Computed values

Task: estimate the HSE06 result for Sr2CaWO6 (I4/m).
Answer: calculated E_g^dir 4.59 eV
Experiment gives Sr2CaWO6 (double perovskite, P21/c) a band gap of 3.51 eV (powder, optical gap quoted from earlier work).

Task: estimate the HSE06 result for GaTa4Te6Se2 (Imm2).
Answer: calculated E_g^dir 0.62 eV

Task: estimate the HSE06 result for stannite Cu2CdGeSe4 (I-42m).
Answer: calculated E_g^dir 0.93 eV, calculated E_g^SOC 0.85 eV, theoretical density 5.58 g/cm^3 and E_hull (compound itself excluded from the hull) -13 meV/atom
Measurements on it find a band gap of 1.29 eV (300 K), a band gap of 1.2 eV (α, stannite type) and a density of 5.45 g/cm³ (α, stannite type).

Task: estimate the HSE06 result for VSbO4 (Pbcn).
Answer: calculated E_g^dir 3.17 eV and calculated E_g^SOC 3.14 eV

Task: estimate the HSE06 result for ZnGaAsS (R3m).
Answer: calculated E_g^dir 1.84 eV, calculated E_g^SOC 1.73 eV, theoretical density 4.66 g/cm^3 and E_hull (compound itself excluded from the hull) 39 meV/atom

Q: What does HSE06 give for ordered Mg0.4Hg0.2Zn0.4Se (C2)?
A: The calculated E_g^dir is 2.29 eV and the calculated E_g^SOC is 2.16 eV.

Q: What does HSE06 give for AgIn2AsTe2 (I-4m2)?
A: The calculated E_g^dir is 0.49 eV, the calculated E_g^SOC is 0.30 eV, the theoretical density is 5.75 g/cm^3 and the E_hull (compound itself excluded from the hull) is 13 meV/atom.

Q: What does HSE06 give for ZnAlSbTe (R3m)?
A: The calculated E_g^dir is 2.05 eV.

Task: estimate the HSE06 result for InAlSeS2 (Cc).
Answer: calculated E_g^dir 2.73 eV

Task: estimate the HSE06 result for CaS3 (Aea2).
Answer: calculated E_g^dir 1.84 eV

Q: What does r2SCAN+U give for LiMo2O4 (Imma)?
A: The calculated E_g^dir is 1.53 eV and the calculated E_g^SOC is 1.45 eV.

Task: estimate the HSE06 result for Na3Cd2Cl7 (Cmc21).
Answer: calculated E_g^dir 4.56 eV and calculated E_g^SOC 4.55 eV